Calculated properties

Q: What does DFT (r2SCAN) give for RhMo (P4/mmm)?
A: The atomic volume is 14.5 Å^3/atom.

Q: What does DFT-PBEsol give for InAu$_2$Mg$_3$ (P4/mmm)?
A: The density of states within about 0.2 eV of the Fermi energy is 0.274 states/eV per atom.

Task: estimate the BEEF-vdW result for GaAl$_2$Zr$_6$C$_3$ (C2/m).
Answer: atomic volume 17.2 Å^3/atom

Task: estimate the optPBE-vdW result for MgO (Fm-3m) (+2% uniaxial strain along [001]).
Answer: atomic volume 9.7 Å^3/atom
When unstrained MgO (Fm-3m) is measured, the volume is 9.34 Å³/atom (296 K, diffraction).

Task: estimate the PET-OMAD-S (machine-learned potential) result for Mg$_4$SrRb (F$\bar{4}$3m) (remark: without LO-TO splitting).
Answer: highest phonon wavenumber at q = 0 (without LO–TO splitting) 210 cm⁻¹

Q: What does r²SCAN+rVV10 give for BiNi$_5$Te$_2$ (I4/mmm)?
A: The ΔE$_f$ is -0.03 eV/atom.

Task: estimate the GAM result for RuHf$_2$ (P4/mmm) (remark: without LO-TO splitting).
Answer: highest phonon wavenumber at q = 0 (without LO–TO splitting) 204 cm⁻¹

Q: What does hybrid DFT (HSE06) give for GaAgY (P$\bar{6}$m2) (remark: doubtful: it includes the strain energy of another functional's geometry)?
A: The ΔE$_f$ is -0.58 eV/atom.

Q: What does PET-MAD-S 1.6 (machine-learned potential) give for HgZn$_2$Se$_2$Te (Cm)?
A: The atomic volume is 26.7 Å^3/atom.

Task: estimate the evGW0@PBEsol result for Ba2CaSeO6 (Fm-3m).
Answer: computed minimum direct band gap 5.110 eV

Q: What does MACE-MPA-0 (machine-learned potential) give for SrLaAu2Ga2 (P-3m1)?
A: The bulk modulus K is 49 GPa.

Q: What does DD-r²SCANH give for Hf$_2$Sc$_2$O$_7$ (C2/m)?
A: The computed band-gap energy is 7.27 eV.

Task: estimate the PET-OMat-S (machine-learned potential) result for CdCuAgSiSe$_4$ (I$\bar{4}$).
Answer: bulk modulus K 54 GPa

Q: What does DFT (r2SCAN) give for BiCuCaTe$_3$ (P2$_1$/m)?
A: The computed minimum direct band gap is 0.950 eV.

Q: What does DFT (r2SCAN) give for AlNiCoNb (F$\bar{4}$3m) (+1% axial strain in the [111] direction)?
A: The atomic volume is 13.3 Å^3/atom.

Q: What does HISS give for Pd$_2$PtSc (P4/mmm) (at a pressure of 15 GPa)?
A: The atomic volume is 14.6 Å^3/atom.

Task: estimate the hybrid DFT (HSE06) result for Mg$_2$TaHf (P4/mmm) (remark: doubtful: it includes the strain energy of another functional's geometry).
Answer: ΔE$_f$ 0.36 eV/atom

Q: What does r²SCAN+D3(BJ)-ATM give for VSrP$_2$O$_8$ (C2/m)?
A: The largest on-site spin moment is 0.859 μB.

Task: estimate the DFT (r2SCAN) result for KAg2 (Imma).
Answer: ΔE$_f$ 0.08 eV/atom

Task: estimate the CHGNet 0.3.0 (machine-learned potential) result for Mn$_2$Ba$_3$O$_5$ (Immm) (remark: not the ground state; doubtful: it relaxed to a cell whose proportions differ from the given one's by over 8%).
Answer: lowest zone-center optical phonon frequency (negative if imaginary) -68.58 cm⁻¹

Q: What does DFT (r2SCAN) give for CoRuTa (P6$_3$/mmc) (at a pressure of 9 GPa)?
A: The atomic volume is 13.2 Å^3/atom.

Q: What does DFT (LDA) give for Ba2GaAl (R3m)?
A: The lowest zone-center optical phonon frequency (negative if imaginary) is 53.35 cm⁻¹.

Task: estimate the DFT-PBEsol result for CdLiSb (P6$_3$mc).
Answer: bulk modulus K 42 GPa

Task: estimate the DFT-PBEsol result for ordered AlSn$_{0.5}$Ge$_{0.5}$Se$_{1.5}$S$_{0.5}$ (Cm).
Answer: density of states within about 0.4 eV of the Fermi energy 0.269 states/eV per atom and highest phonon frequency at q = 0 for the cell used in the calculation 443.3 cm⁻¹

Task: estimate the hybrid DFT (HSE06) result for ordered MgScMo$_{0.5}$W$_{0.5}$O$_4$ (C2/m) (+0.75% axial strain in the [010] direction) (remark: not the ground state).
Answer: atomic volume 11.7 Å^3/atom

Q: What does DFT (LDA) give for CoAlGe (P4/nmm) (+2% biaxial strain in the (110) plane)?
A: The computed band-gap energy is 0.00 eV.

Q: What does DD-RSH-CAM give for B$_3$As$_2$Sb (I$\bar{4}$m2) (+2% (001) biaxial strain, out-of-plane dimension fixed)?
A: The computed minimum direct band gap is 1.391 eV.

Task: estimate the vdW-DF2 result for SnMgPbS$_3$ (P3m1).
Answer: ΔE$_f$ -0.95 eV/atom

Q: What does DFT-PBEsol give for AuAgSrBaO$_4$ (P$\bar{1}$)?
A: The ΔE$_f$ is -1.50 eV/atom.

Task: estimate the DFT-PBEsol result for MgGeSb$_2$O$_8$ (C2/m) (remark: without LO-TO splitting).
Answer: highest phonon wavenumber at q = 0 (without LO–TO splitting) 805 cm⁻¹

Task: estimate the DFT-PBEsol result for TlIrTiMg (F$\bar{4}$3m).
Answer: bulk modulus K 143 GPa

Task: estimate the PET-OMat-S (machine-learned potential) result for PtVNb₆ (Pm3̄, cubic).
Answer: lowest zone-center optical phonon frequency (negative if imaginary) 109.5 cm⁻¹